Computed values

| compound | symmetry | functional | remark | result | expt. |
|---|---|---|---|---|---|
| CuAlSbI | Pmm2, #25 | HSE06 | - | volume per atom 29.8 A^3/atom | - |
| Cd2ZnTeO6 | P21/c, #14 | G0W0 with spin-orbit coupling | - | calculated bandgap 3.09 eV | - |
| MgTa2C3 | Immm | r2SCAN | - | density 10.43 g/cm^3; cohesion energy 7.10 eV/atom; DOS(EF) 0.134 per eV per atom | - |
| AgBiSCl2 | Cmcm, #63 | r2SCAN, averaged at 300 K | - | average hole effective mass 1.284 m_e | - |
| TiPd2Pt | I4/mmm, #139 | r2SCAN | - | density 12.72 g/cm^3; cohesion energy 5.38 eV/atom; DOS(EF) 0.294 per eV per atom | - |
| AlB2P3O12 | C2, #5 | r2SCAN | - | density 2.62 g/cm^3; energy above the convex hull of competing phases 16 meV per atom; cohesion energy 5.94 eV/atom | - |
| LiFeSe2 | I-42d, #122 | r2SCAN | - | formation energy -0.79 eV/atom | - |
| LiNi2O4 | P2/m | r2SCAN | the magnetic order is undecided | largest atomic magnetic moment 0.84 Bohr magnetons; saturation magnetization 0.18 T; energy of the lowest non-ferromagnetic order relative to the ferromagnetic state 1 meV per magnetic atom | - |
| Ge3Br2Cl4 | P-1, #2 | r2SCAN+rVV10 | - | calculated bandgap 2.77 eV | - |
| MnGa4 | Im-3m | r2SCAN | - | largest atomic magnetic moment 1.90 Bohr magnetons; saturation magnetization 0.00 T; absolute spin polarisation at the Fermi level 0.0 %; energy of the lowest non-ferromagnetic order relative to the ferromagnetic state -148 meV per magnetic atom | ordered moment 0.8 μB (cubic PtHg4 type, for Mn, 1.5 K, neutron powder diffraction) |
| zirconium nitride bromide | Pmmn, #59 | r2SCAN+rVV10 | - | εs 15.4 | - |
| Cs2AgCl3 | Immm, #71 | r2SCAN+rVV10 | - | net magnetization 0.00 μB/atom | - |
| stannite Cu2CdSnS4 | I-42m | r2SCAN | - | density 4.76 g/cm^3; energy above the convex hull of competing phases 6 meV per atom; cohesion energy 3.52 eV/atom | density 4.77 g/cm³ (tetragonal, X-ray density) |
| calcium hexafluoroplumbate | R-3, #148 | r2SCAN+rVV10 | - | mean refractive index change per unit pressure 20.69 10⁻³ per GPa; max. stress optical coefficient (SOC) 14.8 per TPa; largest longitudinal-mode acousto-optic figure of merit 14.75 10⁻¹⁵ s³/kg; highest value of the Brillouin figure n⁷p²/(ρv) 117.9 10⁻⁹ m² s/kg | - |
| Na3Sc(BO3)2 | Pnnm, #58 | r2SCAN | - | volume per atom 11.7 A^3/atom | Na3Sc(BO3)2 (P21/c): volume 11.13 Å³/atom (153 K, diffraction) |
| K2BaW2O8 | R-3m | HSE06, on the structure from r2SCAN, of the electrons alone, at long wavelengths | - | HSE06 refractive index 1.667; Δn (HSE06) 0.036 | - |
| TlY(CO3)2 | R-3 | r2SCAN | - | net magnetization 0.00 μB/atom | - |
| Li4Ba3CaAs4 | P63/mmc, #194 | r2SCAN | - | volume per atom 25.8 A^3/atom | - |
| CaB2C2 | I4/mcm | PBEsol, quasi-harmonic to first order | - | average linear thermal expansion coefficient at 300 K (PBEsol) 7.8 ppm/K; average linear thermal expansion coefficient from 300 to 1000 K calculated with PBEsol 9.5 ppm/K; PBEsol Grüneisen parameter γ at 300 K 1.11; (∂P/∂T)_V at 300 K from PBEsol 2.45 MPa/K | - |
| CdIn2 | I4/mmm, #139 | r2SCAN | - | integrated solar absorptance A_sol of an optically flat surface 9 %; −Re(ε)/Im(ε) at a wavelength of 633 nm 2.96; reflectance (633 nm) 91 %; T_vis (daylight, 10 nm thick film) 16 %; polarization-dependent reflectance difference (633 nm) 1 points; second-largest principal plasma energy ħω_p as a fraction of the largest 1 | - |
| Ni3Sb | I4/mmm | PBEsol | - | electron-phonon resistivity at 300 K along the direction of highest conductivity 11.29 micro-ohm cm; ρ_max/ρ_min over crystal directions 1.39; resistivity due to phonon scattering at 77 K, calculated with Ziman's formula 2.28 micro-ohm cm; phonon-limited TCR at 300 K 0.36 % per K; Drude scattering time τ at 300 K 12.7 fs; ħω_p (PBEsol) 5.28 eV | - |
| NbFeRu2 | P4/mmm | r2SCAN | - | density 9.98 g/cm^3; energy above the convex hull of competing phases 31 meV per atom; cohesion energy 6.12 eV/atom; DOS(EF) 0.37 per eV per atom | - |
| MgNiF6 | R-3, #148 | HSE06 | - | calculated bandgap 4.17 eV | - |
| RbZrSe2 | R-3m, #166 | r2SCAN+rVV10 | - | maximum plasma frequency over all directions 4.14 eV; middle plasma frequency divided by the lowest 4.0 | - |
| PbSn2I6 | R-3m, #166 | rev-vdW-DF2 | - | volume per atom 41.3 A^3/atom | - |
| Lu7Y2Pd6Cu | P4mm, #99 | r2SCAN | - | volume per atom 21.6 A^3/atom | - |
| TiWAl6 | P4/mmm | r2SCAN | - | density 5.40 g/cm^3; energy above the convex hull of competing phases 5 meV per atom; cohesion energy 4.59 eV/atom; DOS(EF) 0.25 per eV per atom | - |
| LiCuSb | F-43m, #216 | r2SCAN | - | net magnetization 0.00 μB/atom | - |
| LuCoGe3 | Cmmm, #65 | r2SCAN | - | formation energy -0.43 eV/atom | - |
| CdZnGe2O6 | R-3, #148 | r2SCAN | - | m*_DOS,e 0.25 m_e; electron effective mass in the lightest direction 0.25 m_e; electron effective mass in the heaviest direction 0.25 m_e; energy separation to the next conduction band at the CBM 2.84 eV; m*_DOS,h 15.78 m_e; minimum eigenvalue of the hole effective-mass tensor 4.08 m_e | - |
| KBiO2 | Cm, #8 | r2SCAN | - | density 6.50 g/cm^3; energy above the convex hull of competing phases 117 meV per atom; cohesion energy 3.58 eV/atom | - |
| Sr6AgInN2 | P-6m2 | r2SCAN | - | formation energy -0.56 eV/atom | - |